{"formula": "Y2Rh3PdIn2", "sg": "P3m1", "xc": "MGGAC", "density of electronic states g(E) within roughly 0.4 eV on either side of the Fermi level [states/eV per atom]": 0.567}
{"formula": "(100) Y₂VAsO₈ surface", "sg": "I4̄m2", "case": "film thickness 7.1 Å", "xc": "PBEsol", "electron affinity [eV]": 3.95}
{"formula": "(010) Ca₂MgSbBi surface", "sg": "Cmc2₁", "case": "film thickness 8.7 Å", "xc": "HSE06", "electron affinity [eV]": 2.52}
{"formula": "L12 TiIr₃", "case": "In_Ir, substituted fraction x = 1/24", "xc": "vdW-DF", "remark": "doubtful: it includes the strain energy of another functional's geometry", "energy of substitution [eV]": 1.01}
{"formula": "ordered CaGa₀.₅Al₀.₅", "sg": "Cmcm", "case": "neutral Hᵢ, 32-atom supercell, referenced to the pure elements", "xc": "AM05", "remark": "doubtful: it includes the strain energy of another functional's geometry", "formation enthalpy [eV]": -0.43}
{"formula": "PdBiSe", "sg": "P213", "case": "(001) surface, 9.6 Å film", "xc": "r2SCAN", "surface formation energy [J m⁻²]": 0.51}
{"formula": "ilmenite-type ZnSnO₃", "case": "Co_Zn, with 12.5% cobalt", "xc": "HSE06", "theoretical width of the largest electronic gap close to E_F [eV]": 2.562, "theoretical energy gap between occupied and unoccupied states [eV]": 2.562, "total magnetic moment per cell [Bohr magnetons]": 3, "maximum local spin moment [Bohr magnetons]": 2.696, "measured": "undoped ZnSnO3 (R-3): optical gap 3.7 eV (at an unstated temperature, by optical absorption)"}
{"formula": "(010) AgCuNiSn surface", "sg": "Ama2", "case": "film thickness 8.9 Å", "xc": "r2SCAN", "surface formation energy [J m⁻²]": 0.84}
{"formula": "Co₄Pd₃", "sg": "P3m1", "case": "Cd_Pd (site 1 of 6), with 16.7% cadmium", "xc": "r2SCAN+rVV10", "density of electronic states g(E) within roughly 0.4 eV on either side of the Fermi level [states/eV per atom]": 0.818, "spin polarization around the Fermi energy [%]": -66.27, "total magnetic moment per cell [Bohr magnetons]": 17.15, "maximum local spin moment [Bohr magnetons]": 2.179}
{"formula": "Zn4S3Te", "sg": "Cm", "xc": "B1WC", "theoretical bandgap energy [eV]": 1.19}
{"formula": "(101̄1) VCu₂ surface", "sg": "P6/mmm", "case": "film thickness 10.0 Å", "xc": "PBEsol", "density of electronic states g(E) within roughly 0.2 eV on either side of the Fermi level [states/eV per atom]": 0.589}
{"formula": "Ga₂Al", "sg": "P4/mmm", "case": "In_Ga, substituted fraction x = 1/36", "xc": "r2SCAN+rVV10", "density of electronic states g(E) within roughly 0.4 eV on either side of the Fermi level [states/eV per atom]": 0.358}
{"formula": "(100) orthorhombic LaVO₃ surface", "case": "film thickness 11.0 Å", "xc": "EV93", "remark": "not the ground state", "workfunction [eV]": 2.62}
{"formula": "FeIr₇", "sg": "I4/mmm", "case": "Ru_Fe, substituted fraction x = 1/4", "xc": "PBEsol", "lattice parameter along the a axis [Å]": 5.385, "unit cell dimension c [Å]": 7.618, "average nearest-neighbor distance at the 12-coordinate dopant site [Å]": 2.697, "atomic volume change ΔΩ/Ω_0 [%]": 0.329}
{"formula": "NbPdCu₄", "sg": "F4̄3m", "case": "neutral V_Cu, periodic cell with 24 atoms", "xc": "rev-vdW-DF2", "density of electronic states g(E) within roughly 0.4 eV on either side of the Fermi level [states/eV per atom]": 0.521}
{"formula": "TaVN", "sg": "Cm", "xc": "rev-vdW-DF2", "density of electronic states g(E) within roughly 0.4 eV on either side of the Fermi level [states/eV per atom]": 0.534}
{"formula": "Pt", "sg": "I4/mmm", "case": "Rh_Pt, substituted fraction x = 1/32", "xc": "PET-MAD-S 1.6 (machine-learned potential)", "energy of substitution [eV]": 0.03}
{"formula": "Rb₂NbO₃F", "sg": "I4mm", "xc": "r2SCAN", "E_form [eV per atom]": -2.79}
{"formula": "Y3CuAl3Si2", "sg": "P31m", "xc": "PBEsol", "density of electronic states g(E) within roughly 0.4 eV on either side of the Fermi level [states/eV per atom]": 0.423}
{"formula": "ordered LaRh₂Ga₁.₅Al₀.₅", "sg": "P4̄m2", "case": "neutral Rh_Ga (5-fold site), 30-atom supercell, referenced to the pure elements", "xc": "PBEsol", "formation enthalpy [eV]": 1.54}
{"formula": "BaCu", "sg": "R3̄m", "case": "La_Ba, substituted fraction x = 1/14", "xc": "r2SCAN", "energy of substitution [eV]": 0.06}
{"formula": "Ir₂₇AuRh₄", "sg": "Cmmm", "xc": "TM", "density of electronic states g(E) within roughly 0.4 eV on either side of the Fermi level [states/eV per atom]": 0.995}
{"formula": "ScTe₄", "case": "film, in (100) orientation,, thickness t ≈ 13 Å", "xc": "HSE12s+SOC", "remark": "doubtful: this k-mesh is coarse for a metal", "IP [eV]": 5.25}
{"formula": "Ti₃Co₄Ag", "sg": "C2/m", "xc": "WC", "density of electronic states g(E) within roughly 0.4 eV on either side of the Fermi level [states/eV per atom]": 0.785}
{"formula": "(110) Mg₃Sc₄Hf surface", "sg": "P4/mmm", "case": "film thickness 6.8 Å", "xc": "HSE06", "theoretical bandgap energy [eV]": 0.00}
{"formula": "MnRu2Sn", "sg": "Fm-3m", "case": "(110) surface, 6.5 Å film", "xc": "HSE06", "remark": "not the ground state", "theoretical bandgap energy [eV]": 0.00}
{"formula": "VMo₂", "case": "film, in (010) orientation,, ~11 Å thick ({110} of the parent cubic lattice), outermost V replaced by Nb", "xc": "r2SCAN", "density of electronic states g(E) within roughly 0.2 eV on either side of the Fermi level [states/eV per atom]": 0.765}
{"formula": "Na₂TlPS₄", "sg": "I4̄2m", "xc": "PBEsol", "volume per atom [Å³ per atom]": 24.2}
{"formula": "FeNi4", "case": "(100) film, about 7 Å thick ({211} on the underlying cubic axes), with Pt for the outermost Ni", "xc": "r2SCAN", "density of electronic states g(E) within roughly 0.2 eV on either side of the Fermi level [states/eV per atom]": 1.031, "spin polarization around the Fermi energy [%]": -71.67, "maximum local spin moment [Bohr magnetons]": 3.065}
{"formula": "(100) HfPt₂Si₂ surface", "sg": "I4/mmm", "case": "film thickness 5.9 Å", "xc": "PBEsol", "density of electronic states g(E) within roughly 0.2 eV on either side of the Fermi level [states/eV per atom]": 0.635}
{"formula": "TiPdIn", "sg": "P6̄2m", "xc": "AM05", "theoretical bandgap energy [eV]": 0.00}
{"formula": "(100) TiCu₂ surface", "sg": "Cmcm", "case": "film thickness 15.7 Å", "xc": "HSE06", "theoretical bandgap energy [eV]": 0.00}